Simulation summary

vdW-DF2 gives alpha-Sr3(PO4)2 (R-3m) a lattice constant a of 5.519 Å and a lattice constant c of 20.168 Å. As measured, Sr3(PO4)2 (R-3m) has a = 5.378, c = 19.754 Å (diffraction).
optB88-vdW gives wurtzite-stannite Li₂CdGeS₄ a formation energy of -0.94 eV per atom.
optB86b-vdW predicts that spinel CoCr₂O₄ has a spin moment of Co of 2.21 μB and a spin moment of Cr of 2.30 μB.
r2SCAN+U, corrected for spin-orbit coupling gives monoclinic Ba₂CuTeO₆ (C2/m) a calculated band gap of 1.84 eV.
RPBE gives B2 CsCl an electronic permittivity of 2.49. Experiment gives it an electronic permittivity of 2.6 (table mostly at 300 K).
r2SCAN0 gives monoclinic Ba₆BiB₃S₁₂ (P2₁/c) a lattice constant a of 12.973 Å, a lattice constant b of 21.188 Å, a lattice constant c of 8.479 Å and a cell angle β of 101.86 degrees.
r2SCAN+D4 predicts that CdGeP₂ chalcopyrite has a formation energy of -0.17 eV per atom. Experiment gives CdGeP2 (I-42d) a formation enthalpy of -97.2 kJ/mol.
optB86b-vdW predicts that rock-salt LaTe (Fm-3m) has a bulk modulus of 60 GPa. When it is measured, the bulk modulus is 60.6 GPa.
vdW-DF-cx gives 1T-TiSe₂ (P3̄m1) a formation energy of -1.15 eV per atom.
revTPSS predicts that MnNi (P4/mmm) has a lattice constant a of 2.522 Å and a lattice constant c of 3.532 Å. Measurements on it find a = 2.61, c = 3.49 Å (diffraction).
G₀W₀@HSE06 gives scheelite-type SrMoO₄ (on the r2SCAN structure) a calculated least direct gap of 6.58 eV.
RPBE predicts that filled skutterudite LaFe₄Sb₁₂ has a spin moment of Fe of 0.37 μB.
HSE06 hybrid DFT gives Cs3As (P63cm) a formation energy of -0.29 eV per atom.
revPBE gives zircon GdVO₄ a volume of 14.4 Å³ per atom. Experimentally, GdVO4 (I41/amd) has a volume of 13.86 Å³/atom (293 K, diffraction).
GGA-PBE predicts that cubic MgCu₂ (Fd3̄m) has a lattice constant a of 7.041 Å. In the lab, it shows a = 7.08 Å (C15).
vdW-DF-cx predicts that monoclinic K₃CdB₅O₁₀ (P2₁/c) has a volume of 13.7 Å³ per atom. In experiments on K3CdB5O10 (P21/c), the volume is 13.75 Å³/atom (296 K, diffraction).
B3LYP predicts that pyrite-type NiS2 (Pa-3) has a lattice constant a of 5.853 Å. In experiments on it, a = 5.688 Å (powder).
DFT-LDA predicts that monoclinic KYbW₂O₈ has a net magnetic moment of 0.08 μB per atom.
HSE06+D3 gives orthorhombic La₄FeSb₂Se₁₀ (Pbcm) (remark: D3 may have made this false; in its own antiferromagnetic order) a net magnetic moment of 0.00 μB per atom.
r2SCAN+rVV10 gives orthorhombic Tl₃PS₄ (Pnma) a formation energy of -0.51 eV per atom.
GGA-PBE gives zinc-blende InSb (F-43m) a longitudinal speed of sound of 3.41 km/s, a transverse speed of sound of 1.91 km/s and a Debye temperature of 189 K. In experiments on it, the longitudinal speed of sound is 3.8 km/s, the transverse speed of sound is 1.91 km/s (293 K) and the Debye temperature is 202 K.
PBEsol, harmonic, on the crystal relaxed again in that gives cubic Cs₂AgBiBr₆ (Fm3̄m) a highest phonon at Γ with LO-TO splitting of 176 cm⁻¹.
PBE+D3 predicts that B20 FeGe has a formation energy of -0.19 eV per atom.
r2SCAN+rVV10 predicts that Ba2HgS5 (Pnma) has a lattice constant a of 12.203 Å, a lattice constant b of 8.611 Å and a lattice constant c of 8.334 Å. As measured, Ba2HgS5 (Pnma) has a = 12.19, b = 8.677, c = 8.371 Å (293 K, diffraction, on the paper's own axes).
revPBE+D3 predicts that tetragonal GdRh₂Si₂ (I4/mmm) has a spin moment of Gd of 7.01 μB.
r2SCAN0 predicts that orthorhombic In₂Te₃ (Imm2) has a calculated least direct gap of 1.91 eV. Experimentally, In2Te3 (F-43m) has a smallest direct gap of 1.14 eV (298 K).
PBEsol, Reuss's bound, as under hydrostatic pressure predicts that O'3-NaNiO₂ (C2/m) has a bulk modulus of 118 GPa. Measurements on it find a bulk modulus of 119.6 GPa (monoclinic Jahn-Teller distorted layered, 290 K, high-pressure neutron powder diffraction).
r2SCAN+D3 predicts that monoclinic B₂S₃ (P2₁/c) has a calculated least direct gap of 2.64 eV.
r2SCAN+D4 gives GdAlO3 perovskite (Pnma) a bulk modulus of 207 GPa. Measurements on it find a bulk modulus of 203 GPa.
r2SCAN+D3 predicts that LuPd3 (Pm-3m) has a volume of 16.3 Å³ per atom. As measured, LuPd3 (Pm-3m) has a volume of 16.35 Å³/atom (diffraction).
RPBE, Reuss's bound, as under hydrostatic pressure gives calcite-type MnCO₃ a bulk modulus of 80 GPa. In experiments on it, the bulk modulus is 108 GPa (compression equation of state).
GGA-PBE gives sillenite Bi₁₂TiO₂₀ an isotropic shear modulus of 26.0 GPa, an isotropic Young's modulus of 66.4 GPa, an isotropic Poisson's ratio of 0.275, an elastic constant C11 of 102 GPa, an elastic constant C12 of 22.6 GPa and an elastic constant C13 of 22.6 GPa. Experimentally, it has a C11 of 112 GPa (295 K, piezoelectric resonance) and a C12 of 28 GPa (295 K).